Calculations on a nanosheet of ZrPtSe4 with GGA-PBE yield an ionisation energy of 5.5 eV.
With GGA-PBEsol, we obtain for Li2TaNbO6 (R-3) a hole effective mass (harmonic mean over directions) of 1.716 m_0, an arithmetic mean of the Voigt and Reuss shear moduli of 99.41 GPa, a Young's modulus (Voigt–Reuss–Hill average) of 243.9 GPa, an elastic tensor component C11 of 270.3 GPa and an elastic tensor component C12 of 51.69 GPa.
Calculations on V7Fe6 (R-3m) with GGA-PBEsol yield a density of 7.560 g/cm³, a mean NN distance of 2.356 Å, a cell length a of 4.657 Å, a unit-cell parameter c of 24.26 Å and a mean distance between the V site and its first-shell neighbors of 2.658 Å.
With GGA-PBE, we obtain for spinel ZnCr2S4 (Fd-3m) (-1.5% uniaxial strain along [001]) a net magnetization of 0.9 μB/atom. In the lab, unstrained ZnCr2S4 (Fd-3m) shows a saturation moment per atom of 0.8571 μB (single crystal, in a saturating field, 1.5 K, pulsed-field magnetisation).
Calculations on cubic Cs3YBr6 (Fm-3m) (at 1.5 GPa) with DFT-LDA yield a V/N of 39 Å^3/atom.
With GGA-PBE, we obtain for orthorhombic ordered Hf0.75Ti0.25O2 (Cmmm) an average electron effective mass of 1.46 m_0.
Calculations on zinc-blende InN with GGA-PBEsol yield an arithmetic mean of the Voigt and Reuss shear moduli of 52.79 GPa, a Young's modulus (Voigt–Reuss–Hill average) of 140.1 GPa, a relative energy vs. the wurtzite polymorph of 10.69 meV atom⁻¹, a polycrystalline Poisson's ratio ν (Hill average) of 0.327, an empirical Vickers hardness estimate of 7.971 GPa and a polycrystalline longitudinal sound velocity of 5.455 km/s. In the lab, InN (wurtzite, P63mc) shows a Knoop hardness of 1140 kgf/mm².
Calculations on orthorhombic Sn2LaTaO6 (Pmm2) with SevenNet-0 (machine-learned potential) yield a lowest ω_opt(Γ) (< 0 if imaginary) of -181.1 cm^-1.
Calculations on monoclinic HfZr2TiO8 (Cm) with r²SCAN yield a cell length a of 11.09 Å, a b lattice parameter of 3.960 Å, a unit-cell parameter c of 7.891 Å, a density of 5.494 g/cm³, a mean NN distance of 2.009 Å and a lattice angle β of the conventional cell of 110.5 degrees.
With MS2, we obtain for WNiSi4 (C2/m) a V/N of 14 Å^3/atom.
Calculations on CaGa2 (P63/mmc) (at 1 GPa) with r²SCAN yield a density of electronic states g(E) within roughly 0.2 eV on either side of the Fermi level of 0.087 states/eV per atom.
Calculations on tetragonal SrCaHf2O6 (I-42m) with GGA-PBE yield an average electron effective mass of 0.85 m_0.
With SCAN, we obtain for W2Mo2Te5SSe2 (Cm) a theoretical band gap E_g of 0.9 eV.
Calculations on trigonal Mg2ZnO3 (P-3m1) (+0.8% uniaxial strain along [0001]) with r2SCAN+D4 (remark: without LO-TO splitting) yield a highest Γ-point phonon frequency of 637 cm^-1.
With GGA-PBEsol, we obtain for PbGe2SiO8 (Cmm2) a density of 6.982 g/cm³, a mean NN distance of 1.861 Å, a cell length a of 6.284 Å, a b lattice parameter of 6.460 Å, a unit-cell parameter c of 5.958 Å and a mean Pb-site bond distance (CN = 6) of 2.109 Å.
With GGA-PBEsol, we obtain for monoclinic SnSi2O6 (C2) (-1.2% biaxial strain in the (100) plane) a first-shell O bond distance (max.) of 1.639 Å and an ε_⊥ (normal to the (100) plane) of 0.931 %.
With GGA-PBEsol, we obtain for tetragonal Ti2NbC2N (I4mm) (-1.5% uniaxial strain along [100]) a unit-cell parameter c of 12.99 Å, a density of 6.245 g/cm³, a mean NN distance of 2.115 Å, a minimum first-shell distance around N of 2.103 Å, a first-shell N bond distance (max.) of 2.220 Å and an average strain perpendicular to the loading direction of 0.352 %.
With GGA-PBEsol, we obtain for TiWCN (R3m) (at 12 GPa) a density of electronic states g(E) within roughly 0.2 eV on either side of the Fermi level of 0.329 states/eV per atom and an average electron speed at the Fermi level of 6.424 10⁵ m/s.
Calculations on tetragonal SrTiO3 (P4mm) (+1.6% biaxial strain in the (001) plane, other dimensions held) with MACE-MPA-0 (machine-learned potential) yield a lowest ω_opt(Γ) (< 0 if imaginary) of -167.9 cm^-1.
With SevenNet-0 (machine-learned potential), we obtain for BaCaF2Cl2 (P4mm) (+0.8% uniaxial strain along [001]) an energy relative to the unstrained structure of 0.142 meV atom⁻¹ and an axial stress under uniaxial loading (tensile positive) of 0.277 GPa.
With GGA-PBEsol, we obtain for a sheet of HfSSe a heat of formation of -1.3 eV atom⁻¹.
Calculations on cubic HfO2 (Fm-3m) with GGA-PBE yield a hole effective mass (harmonic mean over directions) of 0.722 m_0.
Calculations on L12 PtCu3 with WC (remark: doubtful) yield an average electron speed at the Fermi level of 5.804 10⁵ m/s.
Calculations on orthorhombic MnFe2 (Fmmm) (-3% biaxial strain in the (001) plane) with PET-OMat-S (machine-learned potential) yield an energy relative to the unstrained structure of 23.86 meV atom⁻¹ and a half-trace of the in-plane stress tensor (compression negative) of -12.07 GPa.
Calculations on Cu2In3 (C2/m) (at 7.5 GPa) with PBEsol+D3(BJ) yield a theoretical band gap E_g of 0.0 eV.
Calculations on cubic NbRu2Ti (Fm-3m) with SevenNet-0 (machine-learned potential) yield a V/N of 15 Å^3/atom.
Calculations on cubic Ni (Fm-3m) with GGA-PBEsol yield an elastic tensor component C12 of 184.0 GPa, an elastic tensor component C44 of 149.4 GPa, a highest spin magnetic moment among all atomic sites of 0.628 μB, a polycrystalline Poisson's ratio ν (Hill average) of 0.296, a polycrystalline longitudinal sound velocity of 6.290 km/s and a transverse acoustic velocity v_T in polycrystalline form of 3.386 km/s. As measured, it has a C12 of 154.9 GPa (single crystal, 300 K), a C44 of 124.7 GPa (cubic, single crystal, 298 K), an ordered moment of 0.6 μB (fcc, for Ni, 0 K, neutron diffraction), a Poisson's ratio of 0.31 (fcc), a longitudinal speed of sound of 5850 m/s and a transverse speed of sound of 3078 m/s (293 K, unmagnetized, hard).
With GLLB-SC, we obtain for HP3-SiS2 an average electron effective mass of 0.51 m_0.
With GFN1-xTB (tight binding), we obtain for trigonal In3Ga3Al2As8 (P3m1) (remark: without LO-TO splitting) a highest Γ-point phonon frequency of 338 cm^-1.
Calculations on hexagonal LiCNS (P6_3mc) with GGA-PBE yield a hole effective mass (harmonic mean over directions) of 1.698 m_0, an arithmetic mean of the Voigt and Reuss shear moduli of 5.28 GPa, a Young's modulus (Voigt–Reuss–Hill average) of 14.13 GPa, an elastic tensor component C11 of 16.05 GPa and an elastic tensor component C12 of 9.96 GPa.
With revPBE+D3(BJ), we obtain for tetragonal AuO4I (I-42m) a V/N of 17 Å^3/atom.
With PET-MAD-S 1.6 (machine-learned potential), we obtain for tetragonal ordered Mg0.5Zn0.5O (P-4m2) (-0.5% biaxial strain in the (001) plane) a lowest ω_opt(Γ) (< 0 if imaginary) of 185.8 cm^-1.